At the r²SCAN+rVV10 level, triclinic C13H9BrO in P-1 shows a cell volume per atom of 10.4 Å^3/atom. In the lab, C13H9BrO (P-1) shows a volume of 10.97 Å³/atom (100 K, diffraction).
According to r²SCAN, phosgenite (lead chlorocarbonate) has a cell volume per atom of 18.6 Å^3/atom. In the lab, it shows a volume of 18.48 Å³/atom (diffraction).
According to r²SCAN, EuPtSbO6 in P-31c has a cell volume per atom of 13.3 Å^3/atom.
At the r²SCAN level, hexagonal Mn3SrAs3 in P63/m shows a cell volume per atom of 20.6 Å^3/atom.
At the r²SCAN level, orthorhombic AgSe2O5 in Pbcn shows a cell volume per atom of 15.2 Å^3/atom.
According to r²SCAN, monoclinic NbCa2Na3S6 in C2/m has a cell volume per atom of 21.7 Å^3/atom.
According to r²SCAN, triclinic La2CP in P1 has a cell volume per atom of 22.7 Å^3/atom.
According to r²SCAN+rVV10, CaPa2Se6 in C2/m has a cell volume per atom of 32.8 Å^3/atom.
According to r²SCAN, monoclinic Zr4HfMg in P21/m has a cell volume per atom of 23.1 Å^3/atom.
At the r²SCAN level, orthorhombic InAgHf4 in Cmmm shows a cell volume per atom of 21.2 Å^3/atom.
According to r²SCAN, Rb2TlCu2F7 in I4/mmm has a cell volume per atom of 15.4 Å^3/atom.
At the r²SCAN level, tetragonal AgTi2Hf in P4/mmm shows a cell volume per atom of 18.6 Å^3/atom.
According to r²SCAN, tetragonal Al3Rh2Mn in P4/mmm has a cell volume per atom of 13.4 Å^3/atom.
According to r²SCAN, orthorhombic NiGdGe3 in Cmmm has a cell volume per atom of 18.1 Å^3/atom.
According to r²SCAN, monoclinic AcPr2K3O6 in C2/m has a cell volume per atom of 18.8 Å^3/atom.
At the r²SCAN level, monoclinic Ni7Fe5 in C2/m shows a cell volume per atom of 11.1 Å^3/atom.
At the r²SCAN level, tetragonal Au4Sc in I4/m shows a cell volume per atom of 17.7 Å^3/atom.
According to r²SCAN, trigonal TaTiP2 in P-3m1 has a cell volume per atom of 15.7 Å^3/atom.
At the r²SCAN level, Au2Sn2Bi in P4/mbm shows a cell volume per atom of 23.9 Å^3/atom.
At the r²SCAN level, tetragonal Mg2AcH7 in P41212 shows a cell volume per atom of 10.3 Å^3/atom.
According to r²SCAN, orthorhombic Ga2Au6Ag in Amm2 has a cell volume per atom of 17.5 Å^3/atom.
According to r²SCAN, hexagonal ZnPa2Si3 in P-6m2 has a cell volume per atom of 18.9 Å^3/atom.
According to r²SCAN+rVV10, Tb2CBrCl in P3m1 has a cell volume per atom of 22.9 Å^3/atom.
At the r²SCAN level, tetragonal InZn2Mg in P4/mmm shows a cell volume per atom of 18.4 Å^3/atom.